Simulation summary

According to HSE06 hybrid DFT, Ca₂BiNbO₆ [C2/m] has a calculated E_gap of 2.9 eV. According to HSE06 hybrid DFT, BeCdSn₂Bi₄ [I-4] has a DOS near EF (about ±0.2 eV) of 0.030 states/eV per atom. At the HSE06 hybrid DFT level, LaAgCdP₂ [P3m1] shows a calculated E_gap of 1.2 eV. At the DFT-LDA level, Li9BiSb2 [Immm] shows a bulk modulus of 36 GPa. At the rSCAN level, Li₂GeSe₃ [Imm2] shows a cell volume per atom of 24 Å3/atom. At the PET-MAD-S 1.6 (machine-learned potential) level, YSeO₃F [P2₁/m] (-1.5% strain applied along the [100] axis) shows a cell volume per atom of 17 Å3/atom. At the SevenNet-0+D3(BJ) (machine-learned potential) level, BiSbSTe2 [Cm] shows a cell volume per atom of 30 Å3/atom. According to DFT-LDA, V10NiPt [P-1] (remark: doubtful: it includes the strain energy of another functional's geometry) has a ΔHf of -0.2 eV per atom. According to DFT (PBEsol), TaTi₂Ru₃ [P4/mmm] (remark: without LO-TO splitting) has a highest-frequency Γ mode without LO–TO splitting of 311 1/cm. According to r2SCAN+D4, LiLa₂CuO₂S₂ [P-4m2] (+0.8% (100) biaxial strain) has an E(ε) − E(0) of 1.115 meV per atom and an average in-plane stress (σxx + σyy)/2 (tensile > 0) of 1.304 GPa. At the DFT (PBEsol) level, Sc₃Se₂S [Immm] (+2% strain applied along the [001] axis) shows a DOS near EF (about ±0.2 eV) of 0.533 states/eV per atom, an E(ε) − E(0) of 2.175 meV per atom and a uniaxial stress (tension positive) of 1.887 GPa. According to DFT (PBEsol), D022 NbAl₃ (remark: without LO-TO splitting) has a highest-frequency Γ mode without LO–TO splitting of 359 1/cm. Experiment gives unstrained Si (Fd-3m) a volume of 20.02 Å³/atom (300 K, diffraction). According to BEEF-vdW, open-framework Si (Si24) [Cmcm] (-1.6% strain applied along the [010] axis) has a cell volume per atom of 22 Å3/atom. According to GFN1-xTB (tight binding), Ag₈Al [I4/mmm] has a stiffness matrix element C44 of 27.37 GPa, a Poisson's ratio (Voigt–Reuss–Hill average) of 0.412, a polycrystalline longitudinal sound velocity of 3.780 km/s, a shear sound speed (polycrystalline) of 1.463 km/s and a Debye temperature from elastic wave velocities of 186.6 K. At the DFT (PBEsol) level, NaCuSe [P63/mmc] shows a bulk modulus of 44 GPa. At the rev-vdW-DF2 level, ordered Hf₀.₅Ti₀.₅O₂ [I4₁md] (ε = +3.6% along [001], all other strain components zero) shows an E(ε) − E(0) of 20.36 meV per atom and a uniaxial stress (tension positive) of 15.56 GPa. At the HSEsol level, CaLaAgGa [F-43m] (at the lattice parameters of CaLaCuGa) shows a lowest q = 0 optical phonon frequency ν_opt (minus sign if imaginary) of 82.33 1/cm. According to r2SCAN meta-GGA, Zr₂TaRu₆Al₃ [Cmmm] (at the lattice parameters of Zr₂TaRu₆In₃) (remark: without LO-TO splitting) has a highest-frequency Γ mode without LO–TO splitting of 298 1/cm. At the r2SCAN meta-GGA level, AuAgF₆ [P312] shows a ΔHf of -1.2 eV per atom. At the DFT (PBEsol) level, Sr2TiZrO6 [C2/m] shows a lowest q = 0 optical phonon frequency ν_opt (minus sign if imaginary) of 60.92 1/cm, a ⟨ε∞⟩ of 5.363 and a directionally averaged long-wavelength refractive index of 2.316. At the DFT-LDA level, ordered Ta₄Al₀.₅Ga₀.₅Ge [P422] (-1.2% (001) biaxial strain) shows a DOS near EF (about ±0.4 eV) of 0.588 states/eV per atom. At the DFT (PBEsol) level, B₃PAsSb [Cm] shows a ΔHf of 0.0 eV per atom. According to DFT (PBEsol), Ba₄SbICl₄ [Cm] (+0.5% strain applied along the [010] axis) (remark: without LO-TO splitting) has a highest-frequency Γ mode without LO–TO splitting of 187 1/cm. According to N12-SX, SnZnTe2 [R3m] (at 1 GPa) has a calculated E_gap of 0.5 eV.